Computed values

* CaBi2 [Cmcm]: AM05 formation energy from the elements -0.57 eV per atom
* erbium orthoferrite [Pnma]: RPBE formation energy from the elements -2.28 eV per atom; vs experimental value: formation enthalpy = -1400 kJ/mol (298.15 K, solid-state electrochemical cells and DSC)
* calomel (mercury(I) chloride): RPBE (remark: it relaxed far from the starting structure) formation energy from the elements -0.50 eV per atom; vs experimental value: formation enthalpy = -264.9 kJ/mol for Hg2Cl2 (calomel, tetragonal, 298 K)
* cubic Laves phase LaAl2 [Fd-3m]: revPBE formation energy from the elements -0.49 eV per atom; vs experimental value: formation enthalpy = -36 kcal/mol (298 K)
* KInSe2 [C2/c]: r²SCAN formation energy from the elements -1.11 eV per atom
* Ca4Al6WO16 [I-43m]: rVV10 formation energy from the elements -3.11 eV per atom
* hexagonal CrH [P63/mmc]: GGA-PBEsol formation energy from the elements -0.12 eV per atom; vs experimental value: formation enthalpy = -6 kJ/mol (298 to 423 K)
* sodium chlorate [P2_13]: r²SCAN formation energy from the elements -0.73 eV per atom; vs experimental value: formation enthalpy = -365.77 kJ/mol (298 K)
* scheelite strontium tungstate: LAK formation energy from the elements -2.98 eV per atom; vs experimental value: formation enthalpy = -1639 kJ/mol (298 K, Barin's thermochemical tables)
* AlB2-type manganese diboride: r²SCAN formation energy from the elements -0.33 eV per atom; vs experimental value: formation enthalpy = -94.2 kJ/mol (298 K)
* spinel CuRh2S4 [Fd-3m]: GGA-PBEsol formation energy from the elements -0.52 eV per atom
* Pd(IO3)2 [Pbca]: GGA-PBEsol formation energy from the elements -0.34 eV per atom
* bismuth manganite [C2/c]: LAK formation energy from the elements -1.70 eV per atom
* YbAgGe [P-62m]: vdW-DF2 formation energy from the elements -0.40 eV per atom
* α-K2Hg3Sn2S8: PBE+D3 formation energy from the elements -0.56 eV per atom
* L12 Fe3Pt [Pm-3m]: revTPSS formation energy from the elements -0.04 eV per atom
* ilmenite sodium bismuthate [R-3]: HSE06 formation energy from the elements -1.09 eV per atom
* α-tantalum hemicarbide: GGA-PBEsol formation energy from the elements -0.66 eV per atom; vs experimental value: formation enthalpy = -203 kJ/mol (298 K)
* monoclinic lanthanum dititanate: vdW-DF3-opt2 formation energy from the elements -3.58 eV per atom
* antifluorite Li2Se [Fm-3m]: vdW-DF2 formation energy from the elements -1.41 eV per atom; vs experimental value: formation enthalpy = -425.8 kJ/mol (electrochemistry and calorimetry)
* Ba2YInTe5 [Cmc21]: MS2 formation energy from the elements -1.40 eV per atom
* rhombohedral gallium fluoride: HSE06 formation energy from the elements -2.76 eV per atom; vs experimental value: formation enthalpy = -1163 kJ/mol (hexagonal)
* YCu2 [Imma]: MACE-MPA-0 (a learned potential that was trained on PBE), at its own relaxed structure and not DFT's formation energy from the elements -0.27 eV per atom
* URu2Si2 [I4/mmm]: PBE0 formation energy from the elements -1.12 eV per atom